rhombohedral Cd₃ZnSeTe₃ (R3m, rhombohedral) (-2.25% biaxial strain parallel to (101̄0)) was studied in PBEsol, where its computed lowest direct bandgap equals 0.348 eV. orthorhombic InAl₂P₃ (Imm2, orthorhombic) (+1.2% biaxial strain parallel to (001)) was studied in HSE06, where its computed lowest direct bandgap equals 2.379 eV. Within HSE06, tetragonal RbMgSb (P4/nmm, tetragonal) (pressure: 0.5 GPa) is found to have a computed lowest direct bandgap of 1.728 eV. orthorhombic BaZn₂O₃ (Immm, orthorhombic) was studied in DSH, where its computed lowest direct bandgap equals 4.563 eV. monoclinic Ba₄SnSiS₈ (Pm, monoclinic) was studied in HSE06, where its computed lowest direct bandgap equals 3.526 eV. Within HSE06, trigonal GeZr₂S₃Se₃ (P3m1, trigonal) is found to have a computed lowest direct bandgap of 1.469 eV. Within rSCAN, AgAlSTe (I212121) is found to have a computed lowest direct bandgap of 1.636 eV. orthorhombic AlSe (Pnnm, orthorhombic) was studied in HSE06, where its computed lowest direct bandgap equals 2.333 eV. In experiments on MoO3 (orthorhombic alpha-MoO3, Pnma), the smallest direct gap is 3.2 eV (nanostructure, diffuse reflectance spectroscopy). β′-MoO₃ (P2₁/c, monoclinic) (under +2.25% shear between [010] and [001]) was studied in HSE06, where its computed lowest direct bandgap equals 2.851 eV. When BiSbSe2Te (alloy, R-3m) at ambient pressure is measured, the band gap is 0.26 eV (5 K, onset of infrared transmittance). Within PBEsol+D3(BJ), monoclinic BiSbSe₂Te (P2₁/m, monoclinic) (pressure: 2 GPa) is found to have a computed lowest direct bandgap of 0.229 eV. Li2BaSrAs2 (P-3m1) was studied in PBE0, where its computed lowest direct bandgap equals 2.333 eV. Within r²SCAN, CsTl2BiF6 (R3) is found to have a computed lowest direct bandgap of 4.787 eV.